Calculated properties

Compound; Space group; Case; measured; Theory; Remark; Result
rhombohedral AgZn7Al7GeP8S8; R3m, No. 160; -; -; r²SCANh; -; "computed energy gap including spin-orbit interaction 1.58 eV; mass density 3.42 g cm⁻³; ΔE vs. competing phases 31 meV/atom"
(111)-oriented tetragonal ScZrIr2 surface; P4/mmm, No. 123; -; -; DFT (r2SCAN); -; surface energy γ 1.5 J/m^2
Mg2PBr; Pna21; -; -; hybrid DFT (HSE06); -; computed band gap 2.8 eV
CrNb4Te4; I4/m; no spin; -; DFT (r2SCAN); -; volume per atom 23 Å³/atom
monoclinic Tl9GaTi3O12; Pm, No. 6; -; -; DFT (r2SCAN); -; "mass density 7.70 g cm⁻³; ΔE vs. competing phases 22 meV/atom; E_coh 4.59 eV per atom"
orthorhombic Ba2HoGaSe5; Cmc21, No. 36; -; -; DD-r²SCANH; 4f levels left out; E_g^dir − E_g (DD-r2SCANH) 0.00 eV
orthorhombic Cs2LiAlAs2; Pmmn, No. 59; -; -; hybrid DFT (HSE06); -; computed band gap 1.0 eV
rhombohedral K4CaI6; R-3c, No. 167; -; -; hybrid DFT (HSE06); -; computed minimum direct band gap 4.89 eV
triclinic MgMo9Zn7Al18Ge; P1, No. 1; -; -; DFT (r2SCAN); -; formation enthalpy -0.3 eV per atom
trigonal La2O2(O2); P3121, No. 152; -; -; DFT (r2SCAN); -; net magnetization 0.0 Bohr magnetons per atom
tetragonal Zr4Nb4Si8Sb4Se3S; P4mm, No. 99; -; -; DFT (r2SCAN); -; "mass density 6.35 g cm⁻³; ΔE vs. competing phases 45 meV/atom; E_coh 5.25 eV per atom; DOS at the Fermi level 0.24 per eV per atom"
orthorhombic NaAgSnTe2; Pnma, No. 62; -; -; HSE06 with spin-orbit coupling; -; "minimum direct gap minus fundamental gap from HSE06 with spin-orbit coupling 0.00 eV; SOC-induced band gap narrowing (HSE06) 0.12 eV"
BaBeSiO2F4; P21; -; -; DFT (r2SCAN); -; "mass density 3.66 g cm⁻³; ΔE vs. competing phases 40 meV/atom; E_coh 5.78 eV per atom"
tetragonal Ba4Sb2Te; I-42d, No. 122; -; -; r²SCANh; -; "computed minimum direct band gap 1.79 eV; computed energy gap including spin-orbit interaction 1.61 eV; mass density 5.25 g cm⁻³; ΔE vs. competing phases -39 meV/atom"
cubic Bi2CdSe4; Fd-3m, No. 227; -; -; r²SCAN+rVV10; -; net magnetization 0.0 Bohr magnetons per atom
monoclinic Nb8Mo2Co2Pt3; Pm, No. 6; -; -; DFT (r2SCAN); -; "site magnetic moment (max.) 1.65 Bohr magnetons; magnetisation μ_0M 0.00 T; abs((N_↑ − N_↓)/(N_↑ + N_↓)) at E_F 0.00 %; ferromagnetic stabilization energy relative to the lowest competing magnetic order -12 meV per magnetic atom"
orthorhombic HgZn2Be2S5; Cmc21, No. 36; -; -; r²SCAN+rVV10; -; net magnetization 0.0 Bohr magnetons per atom
hexagonal LaZn3As3; P63/mmc, No. 194; -; -; G0W0 with spin-orbit coupling; -; computed band gap 0.5 eV
monoclinic LiGaSe2 (lithium gallium diselenide); P2/m, No. 10; -; LiGaSe2 (Pna21): band gap 3.65 eV (single crystal, 298 K); hybrid DFT (HSE06); -; computed minimum direct band gap 2.26 eV
Cs2HfTa3O9F3; P213; -; -; hybrid DFT (HSE06); -; computed minimum direct band gap 5.96 eV
NdAlO3; Imma; -; -; hybrid DFT (HSE06); 4f levels left out; "computed minimum direct band gap 5.27 eV; computed energy gap including spin-orbit interaction 5.19 eV"
rhombohedral Ta3Au2C2; R-3m, No. 166; -; -; the RPA on the volume (on r²SCAN's orbitals); -; volume in the random-phase approximation 14.11 Å³/atom
(02-21)-oriented trigonal V3GaSi5 surface; P3121, No. 152; -; -; DFT (r2SCAN); -; surface energy γ 2.1 J/m^2
trigonal YZrBe2Si2; P-3m1, No. 164; -; -; DFT (r2SCAN); -; bulk modulus B_0 118 GPa
Ti3Os2Cd2; I4/mmm; -; -; DFT (r2SCAN); -; "shear elastic modulus 72 GPa; Young's modulus of elasticity 185 GPa"
trigonal LiScHf2S6; P-31m, No. 162; -; -; DFT (r2SCAN); -; formation enthalpy -1.9 eV per atom
triclinic NiAl6TiO12; P-1, No. 2; -; -; DFT (r2SCAN); -; volume per atom 9 Å³/atom
orthorhombic Mg3V2O8 (magnesium orthovanadate); Cmce, No. 64; -; optical gap 3.85 eV (fundamental absorption boundary, optical absorption); hybrid DFT (HSE06); -; computed minimum direct band gap 5.00 eV
rhombohedral YIn3Se6; R3, No. 146; -; -; r²SCAN+rVV10; -; "ionisation energy of a hydrogen-like donor 3.6 meV; orbit radius of a donor electron in the hydrogenic model 93.9 angstrom; static dielectric constant for point-charge screening 21.6"
rhombohedral Dy6OsO12; R-3, No. 148; -; -; hybrid DFT (HSE06); 4f levels left out; computed band gap 1.4 eV
monoclinic V7Te10; C2/m, No. 12; -; -; r²SCAN+rVV10; -; volume per atom 24 Å³/atom
spinel zinc thiochromite; Fd-3m, No. 227; -; saturation moment per atom 0.8571 μB (single crystal, in a saturating field, 1.5 K, pulsed-field magnetisation); DFT (r2SCAN); -; net magnetization 0.9 Bohr magnetons per atom